Simulation summary

InAl4AsSb4 (R3m) was studied in r2SCAN+D3(BJ)-ATM, where its cell volume per atom equals 28.8 Å³/atom.
orthorhombic Sr3Zn2Sn2 (Immm) was studied in r²SCAN, where its cell volume per atom equals 31.0 Å³/atom.
hexagonal TiZr8 (P6/mmm) was studied in OFR2, where its cell volume per atom equals 21.9 Å³/atom.
Within Stillinger-Weber (force field), rhombohedral Hg2Zn3Te5 (R3m) is found to have a cell volume per atom of 30.4 Å³/atom.
Within r²SCAN, Zr2Ti2CrN5 (I4mm) (remark: not the ground state) is found to have a cell volume per atom of 10.6 Å³/atom.
Ca2Hg2Zn3S7 (Cm) was studied in MACE-MPA-0 (machine-learned potential), where its cell volume per atom equals 25.0 Å³/atom.
CV2 (Pbcn) was studied in r2SCAN+D3(BJ), where its cell volume per atom equals 10.6 Å³/atom. In the lab, it shows a volume of 10.99 Å³/atom (diffraction).
Rb2PdF6 (Fm-3m) was studied in PET-MAD-S 1.6 (machine-learned potential), where its cell volume per atom equals 17.2 Å³/atom. Experiment gives it a volume of 17.48 Å³/atom (diffraction).
Within r2SCAN+rVV10, rhombohedral CaMgP2Se6 (R3) is found to have a cell volume per atom of 25.4 Å³/atom.
Within GGA-PBEsol, triclinic magnesium titanate (P-1) is found to have a cell volume per atom of 14.2 Å³/atom. When MgTiO3 (R-3) is measured, the volume is 10.25 Å³/atom (diffraction).
Cs2TcFCl5 (I4mm) was studied in PET-MAD-S 1.6 (machine-learned potential), where its cell volume per atom equals 29.1 Å³/atom.
Pt2NiPdAu2Ga2 (P4mm) was studied in PET-OMat-S (machine-learned potential), where its cell volume per atom equals 15.2 Å³/atom.
Within r²SCAN, tetragonal Zr2N (I4_1/amd) is found to have a cell volume per atom of 16.4 Å³/atom.
tetragonal MgZnO2 (P-4m2) was studied in r2SCAN+D3(BJ)-ATM, where its cell volume per atom equals 11.7 Å³/atom.
rhombohedral Pt2NiIn4 (R-3m) was studied in r²SCAN, where its cell volume per atom equals 20.4 Å³/atom.
rhombohedral TiSnPtS6 (R3) was studied in rVV10, where its cell volume per atom equals 21.4 Å³/atom.